First-principles data

When a two-dimensional (2D) nanosheet of InGaSe2 (R3m, #160) (2 monolayers) is calculated with PBE+D3(BJ) (remark: doubtful), the electron affinity is 4.73 eV. When AgAu3In4N4I4 (C2, #5) is calculated with PBE+D3(BJ), the enthalpy of formation is 0.09 eV per atom. When a neutral indium vacancy defect in InGa2AlO6 (R3, #146) (40-atom supercell) is calculated with DFT-PBE, the total magnetic moment per cell is 2.998 μ_B and the maximum atom-resolved spin moment is 0.426 μ_B. When the (11-20) surface of CuPt-ordered GaAlAs2 (R3m) (8.1 Å film) is calculated with PBE+D3(BJ), the ionization energy is 5.15 eV. When H5P3O10 (P-1, #2) is calculated with r2SCAN+D3(BJ), the crystal density is 2.676 g cm⁻³, the average distance from each atom to its closest neighbor is 1.239 Å, the a-axis lattice constant is 4.394 Å, the unit-cell parameter b is 5.507 Å, the length of lattice vector c is 6.882 Å and the average distance from P to its 4 nearest neighbors is 1.582 Å. We ran DFT-PBE on a two-dimensional (2D) nanosheet of MoSSe (P-3m1, #164) (3 monolayers) (remark: doubtful) and found that its ionization energy is 4.64 eV. We ran PET-OMat-S (machine-learned potential) on InMo7 (Im-3m, #229) and found that its ΔH_mix from the Im-3m end members Mo and In is 221.2 meV per atom. We ran DFT-PBEsol on the (11-20) face of Mg2AsCl (R3m, #160) (8.7 Å thin film) and found that its theoretical band gap is 0.87 eV. We ran PBE+D3(BJ) on a neutral sulfur vacancy defect (site 5 of 7) in TaW3S7Se (P3m1, #156) (36-atom supercell, elemental reference states) and found that its defect formation energy is 3.69 eV. We ran rSCAN on the (11-20) face of SnGe2SeTe2 (P3m1, #156) (8.4 Å thin film) (remark: doubtful: it includes the strain energy of another functional's geometry) and found that its E_surf is 0.21 J/m^2. When Mg3ZnSe3S (Amm2, #38) is calculated with DFT-PBEsol, the crystal density is 4.308 g cm⁻³, the average distance from each atom to its closest neighbor is 2.487 Å, the a-axis lattice constant is 3.855 Å, the unit-cell parameter b is 10.42 Å, the length of lattice vector c is 7.820 Å and the average distance from S to its 6 nearest neighbors is 2.721 Å. We ran PET-MAD-S 1.6 (machine-learned potential) on Ag5Al (P2/m, #10) and found that its enthalpy of formation is 0.00 eV per atom. When a sheet of Sb2SeTe2 (R3m) (3 layers) is calculated with HSEsol, the theoretical band gap is 0.23 eV. Measurements on bulk Sb2SeTe2 (alloy, R-3m) find a band gap of 0.38 eV (4.2 K, infrared transmission). When the neutral hydrogen interstitial in YCoGa5 (P4/mmm, #123) (28-atom supercell) is calculated with DFT-PBE, the density of states within about 0.4 eV of the Fermi energy is 0.346 states/eV per atom. We ran DFT-PBE on the (110) face of Nb2WMo2 (C2/m, #12) (4.2 Å thin film) and found that its theoretical band gap is 0.00 eV. When a sheet of Ga8TeSe3S4 is calculated with DFT-r2SCAN (remark: doubtful), the ionization energy is 5.90 eV.